Computed values

## stannite Cu2HgGeS4 (I-42m)
PBE0 results
calculated E_g^dir: 1.726 eV
measured: Cu2HgGeS4 (high-temperature orthorhombic, Pmn21): band gap = 1.6 eV

## La2TaNb3Ir4 (C222)
r2SCAN results
calculated bandgap: 0.0 eV

## gallium tantalate (No. 216), in the GaVO4 lattice
PBEsol results
ε_s: 4

## SSe2Zn3 (No. 9)
r2SCAN results
unit-cell parameter a: 6.824 Å
b: 11.82 Å
c-axis length: 6.821 Å
mass density: 4.942 g/cc
⟨d_NN⟩: 2.376 Å
β (conventional cell): 109.4 °

## Au2Ti3W (No. 123)
PBEsol results
stiffness matrix element C13: 148.3 GPa
stiffness matrix element C33: 191.5 GPa
stiffness matrix element C44: 64.69 GPa
direction-averaged ω_p: 4.320 eV
in-plane Drude plasma frequency: 4.612 eV
Drude ħω_p (c-axis component): 3.668 eV

## Rh2Ti (No. 65)
PET-OMAD-S (machine-learned potential) results
volume per atom: 14 Å3/atom

## Al3GaIn2Sb6 (No. 115)
PBEsol results
ΔH_f: -0.1 eV per atom

## O6OsRb2Sr (No. 225)
HSE06 results
ΔH_f: -1.5 eV per atom

## Cs2F5MoO (No. 107)
r²SCAN+D3(BJ)-ATM results
ΔH_f: -2.9 eV per atom

## MoVC (P21/m)
PBEsol results
electronic DOS in a window of about ±0.2 eV centered on the Fermi energy: 0.493 states/eV per atom
arithmetic mean of the Voigt and Reuss shear moduli: 151.2 GPa
polycrystalline Young's modulus (Hill): 379.4 GPa
direction-averaged ω_p: 4.900 eV
direction-averaged ρλ: 9.807 10⁻¹⁶ Ω m²
Poisson's ratio (Voigt–Reuss–Hill average): 0.255

## copper selenite (No. 2), at 8 GPa
HSE06+D3(BJ) results
remark: not the ground state
maximum atom-resolved spin moment: 0.758 μ_B
measured: CuSeO3 (P21/c): ordered moment = 0.73 μB (for Cu, the larger of two copper sites' moments, at 1.5 K, by neutron diffraction, on a powder and a single crystal)

## RuWP2 (P63/mmc)
PBEsol results
stiffness matrix element C33: 475.6 GPa
stiffness matrix element C44: 170.0 GPa
Poisson's ratio (Voigt–Reuss–Hill average): 0.320
longitudinal wave velocity of the polycrystalline aggregate: 6.114 km s⁻¹
transverse sound velocity v_t of the polycrystalline aggregate: 3.146 km s⁻¹
Debye temperature from elastic constants: 434.6 K

## P4SiTl2Zn (No. 121)
PBEsol results
Debye temperature from elastic constants: 293.0 K

## Co6ZnGaSn4 (P6/mmm), on the lattice of Co6ZnGaGe4
HSE06 results
calculated bandgap: 0.0 eV

## CdMg2O5Zn2 (No. 8)
rev-vdW-DF2 results
volume per atom: 13 Å3/atom

## Al3As4In (No. 121)
PBEsol on HSE06 bands + spin-orbit coupling results
orientation-averaged electron mobility at 300 K: 408.3 cm²/Vs
basal-plane electron mobility at 300 K: 444.3 cm²/Vs
μ_e along c at 300 K: 336.4 cm²/Vs
direction-averaged hole drift mobility at 300 K: 201.1 cm²/Vs
300 K ab-plane hole mobility μ_h: 215.7 cm²/Vs
mobility of holes in the c direction at 300 K: 171.9 cm²/Vs

## magnesium cyanamide (No. 166), (0001) in-plane biaxial strain of +2%
WC results
volume per atom: 11 Å3/atom

## AuCu2Li (No. 123)
PBEsol results
calculated bandgap: 0.0 eV

## Ba3MoO6 (No. 148)
SCAN results
remark: doubtful: it includes the strain energy of another functional's geometry
ΔH_f: -2.8 eV per atom

## Cs2F4Sr (No. 139)
PET-MAD-S 1.6 (machine-learned potential) results
bulk modulus: 34 GPa

## GeSc2Si (No. 38)
HSE06 results
calculated bandgap: 0.0 eV

## Ga5Hf3 (No. 47)
HSE06 results
bulk modulus: 112 GPa

## Ru3Ta2Y (No. 123)
r2SCAN results
room-temperature resistivity: 57 μΩ cm

## NiSiSr (No. 129), (001) in-plane biaxial strain of -1%
PBEsol results
volume per atom: 22 Å3/atom